Simulation summary

DD-r2SCANH gives K2Ti4O9 (space group C2/m) (at 4 GPa) a computed band-gap energy of 5.94 eV. In the lab, K2Ti4O9 (C2/m) at ambient pressure shows a band gap of 3.54 eV (optical absorption edge).
r2SCAN predicts that BaSrTl$_4$S$_4$ (space group P2/m) has a computed band-gap energy of 1.82 eV.
HSE06 gives Rb2MnF6 (space group P63mc) (spins ferromagnetic) a computed band-gap energy of 5.67 eV.
HSE06 predicts that ScTlSe2 (space group R-3m) has a computed band-gap energy of 1.10 eV.
HSE06 gives anti-CdI2-type Ti$_2$O (space group P$\bar{3}$m1) (+1% uniaxial strain parallel to [0001]) a computed band-gap energy of 0.00 eV.
r2SCAN predicts that PtPd$_7$ (space group Cmmm) (+3% [001] uniaxial strain, lateral dimensions fixed) has a computed band-gap energy of 0.00 eV.
revM06 predicts that Mg$_2$Hg$_3$S$_5$ (space group I$\bar{4}$m2) has a computed band-gap energy of 3.13 eV.
PBEsol gives GaAlPAs (space group Cm) a computed band-gap energy of 1.33 eV.
HSE06+D3(BJ) gives MoZrV2Se8 (space group P2/m) (at 1 GPa) a computed band-gap energy of 0.00 eV.
r2SCANh gives paraelectric LiTaO$_3$ a computed band-gap energy of 4.59 eV. In the lab, LiTaO3 (R3c) shows a band gap of 4.7 eV.
rev-vdW-DF2 predicts that SnPtS$_4$ (space group C2/m) (fixed SnPtSe$_4$ cell) has a computed band-gap energy of 1.05 eV.
r2SCAN+rVV10 gives C$_2$H$_3$P (space group Cmc2$_1$) (fixed C$_2$H$_3$As cell) a computed band-gap energy of 3.66 eV.
HSE06+D3 gives CCl$_3$F$_3$Si (space group C2/m) a computed band-gap energy of 7.87 eV.
PBEsol+D3(BJ) gives Ba$_2$LuBiO$_6$ (space group C2/m) a computed band-gap energy of 1.45 eV.
HSE12 gives CaIrAl4Si2 (space group P4/mmm) (+3.6% shear strain between [100] and [001]) a computed band-gap energy of 0.00 eV.
HSE06 predicts that Y$_4$InTe$_2$S (space group I4/mmm) has a computed band-gap energy of 0.00 eV.